When a (101)-oriented surface of Ca2In in Pnma is calculated with r2SCAN+rVV10, the work function is 3.2 eV.
We ran r2SCAN+rVV10 on calcite LuBO3 in R-3c and found that its density is 6.96 g/cm³ and its cohesive energy is 7.25 eV/atom. Measurements on LuBO3 (phase not stated) find a density of 6.9 g/cm³.
We ran r2SCAN+D4 on a (01-12)-oriented surface of rhombohedral germanium telluride and found that its surface energy is 0.3 J/m².
When WNi2 in Immm is calculated with revTPSS, the density is 13.94 g/cm³ and the states at Fermi level is 0.60 per eV per atom.
When a (010)-oriented surface of Zn2InPN4 in Pmn21 is calculated with r2SCAN+rVV10, the surface energy is 1.4 J/m².
When zinc-blende aluminum nitride (carriers: electrons) is calculated with HSE06, the electron mass in HSE06, in the lightest direction is 0.37 mₑ, the electron mass in HSE06, in the heaviest direction is 0.37 mₑ, the assured density-of-states mass of the electrons in HSE06 is 0.77 mₑ, the complexity factor of the electrons in HSE06 is 3 and the assured complexity factor of the electrons in HSE06 is 3.
When PbZr4N3 in P63/mmc is calculated with r2SCAN, the density is 8.55 g/cm³, the cohesive energy is 6.51 eV/atom and the states at Fermi level is 0.337 per eV per atom.
We ran RPBE on ZnInGeAs3 in C2221 (remark: +1.55 eV on another face) and found that its adsorption energy of N by RPBE is 1.78 eV.
When Ta3Te4S2 in C2/m is calculated with r2SCAN, the bulk modulus is 24 GPa.
When Bi4Ta2O11 in P-1 is calculated with HSE06, the computed least direct gap is 4.08 eV.
When a (100)-oriented surface of CaPdHg5 in P4/mmm is calculated with r2SCAN (remark: on (100), with the saddle 0.30 eV below the gas), the barrier to splitting gaseous H2S in r2SCAN is 0.00 eV.
When Rb2PdS8 in I41/acd is calculated with r2SCAN+rVV10, the volume is 27 Å³ per atom.
When a (101)-oriented surface of ScPtGe in Pnma (slab: large) is calculated with learned potential, on a structure that it relaxed and DFT didn't, the adsorption energy of H by a learned potential, on a structure that it relaxed and DFT didn't is -0.46 eV, the adsorption energy of CH3 by a learned potential, on a structure that it relaxed and DFT didn't is 0.29 eV and the adsorption energy of H less that of CH3 by a learned potential, on a structure that it relaxed and DFT didn't is -0.76 eV.
When a (11-20)-oriented surface of SmMo6S8 in R-3 is calculated with r2SCAN (remark: on (11−20), C next to Mo, H to S), the energy of CH4's fragments side by side in r2SCAN is 1.01 eV.
When Ti16GaSi31 in C2 is calculated with r2SCAN, the volume is 14 Å³ per atom.
When AgBiS2 in Pnma is calculated with r2SCAN+rVV10, the volume is 25 Å³ per atom. Experiment gives AgBiS2 (P-3m1) a volume of 22.79 Å³/atom (diffraction).